Simulation summary

AuCl2 (gold dichloride) in #64; optB88-vdW; volume: 25.6 Å³/atom; vs measured: AuCl2 (P-1): volume = 25.38 Å³/atom (diffraction)
Cu2InAlS3Te in #1; PBEsol; volume: 21.4 Å³/atom